Simulation summary

Experimentally, BN (hexagonal, AA' stacking, P63/mmc) has a highest zone-centre phonon of 1366 cm⁻¹ (Raman spectroscopy).
Task: estimate the PBE+D3(BJ)-ATM result for w-boron nitride (space group P6₃mc) (remark: without LO-TO splitting).
Answer: top zone-centre optical mode 1119 cm⁻¹

Q: What does DFT-LDA give for MgCd₂S₃ (space group P6₃mc)?
A: The volume per atom is 24 A^3/atom.

Q: What does MACE-MPA-0 (machine-learned potential) give for MnNbAs2 (space group P-3m1) (-1% biaxial strain in the (0001) plane)?
A: The volume per atom is 17 A^3/atom.

Q: What does AM05 give for KLiSnN₂ (space group P4̄m2)?
A: The mh* (harmonic average over directions) is 1.913 m₀.

Q: What does PET-OMAD-S+D3(BJ) (machine-learned potential) give for Y₃Ge₆N₁₁ (space group P4bm) (+1.5% isotropic strain within the (001) plane)?
A: The strain energy is 3.154 meV per atom and the direction-averaged in-plane stress σip (positive for tension) is 2.633 GPa.

When GaTe (C2/m) is measured, the formation enthalpy is -78 kJ/mol (298 K, calorimetry).
Task: estimate the PET-OMat-S (machine-learned potential) result for epsilon-GaTe (space group P-6m2) (remark: doubtful: it includes the strain energy of another functional's geometry).
Answer: formation energy from the elements -0.4 eV atom⁻¹

Experiment gives SrTiO3 (Pm-3m) at ambient pressure a volume of 11.91 Å³/atom (diffraction).
Task: estimate the DFT-LDA result for cubic strontium titanate (space group Pm3̄m) (P = 10 GPa).
Answer: volume per atom 11 A^3/atom

Q: What does GFN1-xTB (tight binding) give for ordered WS₁.₇₅Se₀.₂₅ (space group P3m1) (+1% isotropic strain within the (0001) plane)?
A: The volume per atom is 18 A^3/atom.

In experiments on unstrained HfO2 (phase not stated), the smallest direct gap is 5.9 eV.
Q: What does HSE06@PBE give for t-hafnium oxide (+2% strain along [001], no Poisson relaxation)?
A: The computed minimum direct energy gap is 6.585 eV.

Q: What does GGA-PBE give for CaLaTi₂O₆ (space group Fm3̄m)?
A: The νH is 0.282, the speed of sound (longitudinal, polycrystalline) is 7.703 km/s, the shear sound speed (polycrystalline) is 4.243 km/s and the θD^el is 614.1 K.

Task: estimate the RPBE result for HfRu₂IrO₈ (space group C2/m).
Answer: DOS within ~0.4 eV of EF 0.648 states/eV per atom

Q: What does GGA-PBEsol give for YSc₃O₆ (space group R3) (ε_[0001] = +1.6%, uniaxial) (remark: doubtful)?
A: The mh* (harmonic average over directions) is 1.152 m₀.

Task: estimate the LAK result for NbW₃Se₈ (space group Pmm2) (remark: doubtful: it includes the strain energy of another functional's geometry).
Answer: formation energy from the elements -0.6 eV atom⁻¹

Q: What does GGA-PBE give for ordered Sn₀.₅Ge₀.₅O₂ (space group Pmn2₁) (-2.4% isotropic strain within the (001) plane)?
A: The computed minimum direct energy gap is 1.050 eV.

Task: estimate the LDA (VWN) result for an atomically thin sheet of PbSnSe₃ (uniaxial strain of -1.2% in the sheet plane, transverse to the shortest primitive vector).
Answer: DOS within ~0.2 eV of EF 0.368 states/eV per atom

Q: What does revPBE give for ordered Sc₀.₅In₀.₅N (space group Pmmm)?
A: The effective mass of electrons is 0.33 m₀.

Q: What does PBEsol0 give for Sc₃Ga₂AlN₆ (space group Cm) (+1.6% isotropic strain within the (100) plane)?
A: The computed minimum direct energy gap is 4.035 eV.

When TlFeO3 (Pnma) is measured, the volume is 11.28 Å³/atom (diffraction).
Q: What does GGA-PBE give for TlFeO3 (space group R-3c) (no spin)?
A: The volume per atom is 11 A^3/atom.

Q: What does r²SCAN give for ZnCdGaSc₃O₈ (space group R3m) (lattice parameters set to ZnCdGaAl₃O₈ values)?
A: The mean nearest-neighbour distance is 1.926 Å and the mean distance d_avg of the 6 nearest atoms from the Sc site is 2.010 Å.

Q: What does r²SCAN give for LaCu2Sn2 (space group P4/nmm) (+4.5% uniaxial strain along [001])?
A: The strain energy is 10.43 meV per atom and the uniaxial tensile stress (negative in compression) is 3.625 GPa.

Q: What does DFT-LDA give for Ti₂N₂O (space group Cmc2₁)?
A: The formation energy from the elements is -2.1 eV atom⁻¹.

When Cs2Te (Pnma) is measured, the formation enthalpy is -361.42 kJ/mol (solution calorimetry).
Q: What does LAK give for Cs₂Te (cesium telluride) (space group P6₃/mmc) (remark: doubtful: it includes the strain energy of another functional's geometry)?
A: The formation energy from the elements is -1.1 eV atom⁻¹.

Q: What does PBE+D3(BJ) give for Sn₃S₂Se₄ (space group C2/m) (C2/m ordering, 56% unlike pairs)?
A: The computed energy gap is 0.5 eV.

Q: What does PBE+U give for Eu₂SmAl (space group Imma)?
A: The formation energy from the elements is -0.1 eV atom⁻¹.